DFT results

formula; symmetry; system; method; total magnetic moment per atom [Bohr magnetons per atom]; measured
Ag2Co2CuIr7; Pm, No. 6; -; DFT-PBE; 0.33; -
CuZnO2; -; (110) film, about 8 Å thick ({110} on the underlying tetragonal axes), with Ge for the outermost Cu; DFT-PBEsol; 0.12; -
hexagonal gadolinium oxide; P-3m1, No. 164; (0001) face, film thickness 5.8 Å; LDA+U; 2.80; -
europium iron arsenide (EuFe2As2); I4/mmm, No. 139; (1 0 1) face, film thickness 7.4 Å; DFT-PBEsol; 1.81; -
Fe2NiO3; I4/mmm, No. 139; (0 0 1) face, film thickness 13.0 Å; DFT-PBE; 1.66; -
Ag2NiPd; Pmmm, No. 47; -; DFT-PBE; 0.11; -
L10 NiPt; P4/mmm, No. 123; -; WC; 0.53; NiPt (disordered, Fm-3m): saturation moment per atom = 0.25 μB (disordered, vibrating sample magnetometer)
FeNi; R-3m, No. 166; (10-10) face, film thickness 5.0 Å; DFT-PBEsol; 1.74; -
FeTa2O6; P42/mnm; -; DFT-HSE06; 0.44; -
CrHfN3Ti; Imm2, No. 44; (0 1 0) face, film thickness 4.3 Å; optB88-vdW; 0.50; -
FeNiZnSn; P4mm; (110) surface, 4.3 Å film; DFT-PBE; 0.64; -
nickel oxide (NiO); -; slab model of the (001) surface, ~8 Å thick, outermost Ni replaced by Zn; DFT-PBEsol; 0.46; -
Cr2NbSe8Ta; Pm, No. 6; -; rev-vdW-DF2; 0.42; -
CoFe2; -; slab model of the (010) surface, film thickness ~8 Å, {110}-oriented with respect to the parent cubic axes, Mn in place of the outermost Fe; DFT-r2SCAN; 2.74; -
orthorhombic SRO; -; (0 0 1) face, film thickness 8.4 Å; DFT-PBE; 0.37; -
Br3Cl3Cu2KRb; Cm, No. 8; -; DFT-PBE; 0.13; -
HgMn2S3; Imm2, No. 44; (1 0 0) face, film thickness 6.1 Å; revPBE; 1.66; -
Co2Pd; Immm; (100) surface, 3.9 Å film; DFT-PBEsol; 1.41; -
Br3Cl3Ti2; R3, No. 146; freestanding sheet, layer count 1; PBE+D3(BJ); 0.25; -
HfNbO8VZr; I-4, No. 82; -; DFT-PBEsol; 0.17; -
L12 AlFe3; Pm-3m, No. 221; -; r²SCAN+rVV10; 1.78; AlFe3 (Fm-3m): saturation moment per atom = 1.3 μB
2H-VS2; P63/mmc; sheet, 5 layers; PBE+D3(BJ); 0.28; -
C2InMgMn6; Fm-3m, No. 225; -; WC; 0.93; -
L12-ordered Fe3Pt; -; -; DFT-PBE; 2.09; Fe0.75Pt0.25 (alloy, Fm-3m): saturation moment per atom = 2.2 μB (magnetization)